| Formula | Space group | Case | lab value | Method | Result |
|---|---|---|---|---|---|
| CoZr2Ge2 | C2/m | (010) slab, 3.9-Å-thick slab | - | r²SCAN | mean nearest-neighbour distance 2.471 Å; slab thickness between the outermost nuclei 2.893 Å; shortest interatomic distance 2.347 Å |
| C40 CrSi2 | P6222 | - | band gap 0.4 eV (hexagonal C40, quoted from earlier experiments) | GW (G0W0@r²SCAN) | calculated widest DOS gap near the Fermi level EF 0.526 eV; calculated energy gap between occupied and unoccupied states 0.526 eV |